Calculated properties

- monoclinic AgAuN$_{2}$O$_{6}$ [P2, #3], at 4 GPa: HSE computed E$_{g}$ (direct) 2.334 eV
- tetragonal Ag$_{2}$ZnSiO$_{4}$ [I-4, #82]: SCAN computed E$_{g}$ (direct) 1.134 eV
- monoclinic Ga$_{8}$N$_{2}$AsP$_{3}$Sb$_{2}$ [C2, #5]: HSE computed E$_{g}$ (direct) 1.543 eV, median ħω of optical transitions 4.759 eV
- CdI2-type HfSe$_{2}$, +1.12% shear strain between [11-20] and [1-100]: HSE06+D3 computed E$_{g}$ (direct) 2.148 eV, E$_{strained}$ − E$_{unstrained}$ 0.134 meV per atom, τ 0.549 GPa; vs observed: unstrained HfSe2 (1T, P-3m1): smallest direct gap 2.02 eV (reflectivity)
- tetragonal ordered AlAs$_{0.8}$Sb$_{0.2}$ [I-4, #82]: QSGW computed E$_{g}$ (direct) 2.612 eV
- rhombohedral Ti$_{2}$PtNiSi$_{2}$ [R3m, #160]: LAK computed E$_{g}$ (direct) 1.442 eV
- triclinic ordered SnS$_{1.5}$Se$_{0.5}$ [P-1, #2], -3.6% biaxial strain in the (001) plane: HSE06+D3(BJ) computed E$_{g}$ (direct) 1.281 eV
- In2ScB2N5 [R3m], on the lattice of In2GaB2N5: HSE computed E$_{g}$ (direct) 2.234 eV
- trigonal CaZrSO$_{6}$ [P312, #149]: GGA-PBEsol computed E$_{g}$ (direct) 2.448 eV
- trigonal ZrW$_{2}$O$_{8}$ [P-3m1, #164]: r²SCAN0 computed E$_{g}$ (direct) 6.179 eV; vs observed: ZrW2O8 (P213): optical gap 4.0 eV (at an unstated temperature)
- monoclinic AuBiTe [C2/c, #15], +2.4% biaxial strain in the (001) plane: rev-vdW-DF2 computed E$_{g}$ (direct) 0.450 eV
- stannite-type CuMn$_{2}$InSe$_{4}$, +1% uniaxial strain along [110]: r²SCAN+rVV10 computed E$_{g}$ (direct) 1.177 eV
- TiSOCl6 [P-1], at 1 GPa: HSEsol computed E$_{g}$ (direct) 3.604 eV
- monoclinic C$_{6}$H$_{6}$N$_{2}$O$_{5}$ [P2$_{1}$/c, #14]: HSE06+D3 computed E$_{g}$ (direct) 4.124 eV
- Pb7STe6 [R-3m]: HSE computed E$_{g}$ (direct) 1.069 eV
- triclinic C$_{3}$H$_{6}$N$_{8}$ [P-1, #2], at 4 GPa: DFT-LDA computed E$_{g}$ (direct) 3.879 eV
- ZrMo3S8 [Imm2], +2% biaxial strain in the (010) plane: GFN1-xTB (tight binding) (remark: doubtful: it relaxed to a cell whose proportions differ from the given one's by over 8%) computed E$_{g}$ (direct) 0.253 eV
- tetragonal BeCaO$_{2}$ [I-42d, #122], +0.5% biaxial strain in the (001) plane: HSE computed E$_{g}$ (direct) 6.657 eV, median ħω of optical transitions 11.92 eV, E$_{strained}$ − E$_{unstrained}$ 0.342 meV per atom, ⟨σ$_{∥}$⟩ (tension positive) 1.093 GPa
- orthorhombic KInS$_{2}$ [Pna2$_{1}$, #33]: AM05 computed E$_{g}$ (direct) 2.159 eV
- rhombohedral Sc$_{4}$InY$_{2}$N$_{7}$ [R-3m, #166], at 4.5 GPa: GGA-PBEsol computed E$_{g}$ (direct) 0.836 eV
- Mg2GaAl3O8 [R3m], -1.2% biaxial strain in the (10-10) plane: DD-RSH-CAM computed E$_{g}$ (direct) 7.701 eV
- HCl [Pnma], at 1.5 GPa: SCAN computed E$_{g}$ (direct) 6.513 eV
- monoclinic C$_{2}$H$_{6}$Cl$_{2}$SO [P2$_{1}$, #4], at 4 GPa: DD-r²SCANH computed E$_{g}$ (direct) 4.749 eV
- monoclinic SbCl$_{5}$ [P2$_{1}$/c, #14]: HSE06+D3(BJ) computed E$_{g}$ (direct) 2.964 eV, hole effective mass m$_{h}$* harmonically averaged over directions 2.291 m₀
- monoclinic CuCaAlSe$_{3}$ [Cm, #8]: r²SCAN computed E$_{g}$ (direct) 1.068 eV
- monoclinic Cu$_{4}$Cd$_{2}$SnSiS$_{2}$Se$_{6}$ [Cm, #8], +2% uniaxial strain along [001]: HSE computed E$_{g}$ (direct) 1.183 eV, E$_{strained}$ − E$_{unstrained}$ 1.841 meV per atom, uniaxial stress (tension positive) 1.346 GPa
- MgPd4O8 [R-3m], +3.6% shear strain between [11-20] and [1-100]: HSE03+SOC (remark: doubtful) computed E$_{g}$ (direct) 0.926 eV
- rhombohedral CS$_{2}$ [R-3c, #167]: TASK computed E$_{g}$ (direct) 4.123 eV
- C20H14N4 [P-1], at 3 GPa: DD-RSH-CAM computed E$_{g}$ (direct) 3.530 eV
- rhombohedral As$_{2}$Te$_{3}$: r²SCAN computed E$_{g}$ (direct) 0.224 eV; vs observed: As2Te3 (monoclinic, C2/m): band gap 1.0 eV (0 K)
- Ga4Al4P5As3 [Pmm2], at 4 GPa: PBE0 computed E$_{g}$ (direct) 2.773 eV, median ħω of optical transitions 6.053 eV
- tetragonal Pb$_{3}$Sn$_{2}$Se$_{5}$ [I4/mmm, #139], +1% biaxial strain in the (001) plane, other dimensions held: HSE computed E$_{g}$ (direct) 0.226 eV